Computed values

When Si4 Ti1 V1 (Amm2, No. 38) is calculated with PBEsol, the density of electronic states g(E) within roughly 0.2 eV on either side of the Fermi level is 0.508 states/eV per atom.
When L12 PtCu$_3$ is calculated with PBE, the density of electronic states g(E) within roughly 0.2 eV on either side of the Fermi level is 0.435 states/eV per atom, the G$_{VRH}$ is 56.08 GPa, the polycrystalline Young's modulus (Hill) is 151.4 GPa, the elastic constant C$_{11}$ is 210.2 GPa, the elastic constant C$_{12}$ is 147.9 GPa and the elastic constant C$_{44}$ is 83.02 GPa.
We ran HSE06@PBE on Cd1 Hg1 Mg2 Te4 (Cm, No. 8) (biaxially strained by -1% in the (010) plane) and found that its computed lowest direct band-gap energy E$_{dir}$ is 1.619 eV.
When Fe1 Ni2 Pt1 (R$\bar{3}$m, No. 166) is calculated with SevenNet-l3i5 (machine-learned potential) (remark: without LO-TO splitting), the highest-frequency Γ mode without LO–TO splitting is 339 cm-1.
We ran MACE-MPA-0 (machine-learned potential) on C1 Ge1 Si1 Sn1 (P3m1, No. 156) and found that its E$_{form}$ is 0.42 eV per atom.
We ran PBE on Cd3 S1 Se5 Zn3 (P3m1, No. 156) and found that its Debye temperature derived from elastic moduli is 219.2 K.
We ran PBE on Bi2 O3 (P$\bar{3}$m1, No. 164) (at a pressure of 4.5 GPa) and found that its cell volume per atom is 15.2 Å^3/atom. Experimentally, Bi2 O3 (P-421c) at ambient pressure has a volume of 16.91 Å³/atom (diffraction).
We ran EAM (force field) on Co1 Pd1 (P$\bar{6}$m2, No. 187) (uniaxial strain ∥ [0001]: +0.75%) (remark: without LO-TO splitting) and found that its highest-frequency Γ mode without LO–TO splitting is 256 cm-1.